DFT results

According to r²SCAN, AlSiCN in No. 156 has a volume of 10.4 Å³ per atom.

At the r2SCAN+rVV10 level, TlLaS2 in R-3m shows a volume of 28.8 Å³ per atom.

At the r²SCAN level, BaCu2O2 in No. 141 shows a volume of 16.5 Å³ per atom. As measured, it has a volume of 16.48 Å³/atom (diffraction).

According to r²SCAN, delafossite AgCoO2 in No. 166 (NSP calculation) has a volume of 10.9 Å³ per atom.

At the r²SCAN level, zircon-type SmVO4 shows a volume of 14.1 Å³ per atom. Measurements on it find a volume of 13.89 Å³/atom (diffraction).

According to r2SCAN+U, Ca6VO8 in No. 225 has a volume of 13.8 Å³ per atom.

According to r2SCAN+rVV10, BiInTe2 in R-3m has a volume of 32.8 Å³ per atom.

At the r²SCAN level, PbAl2S4 in I422 shows a volume of 23.3 Å³ per atom.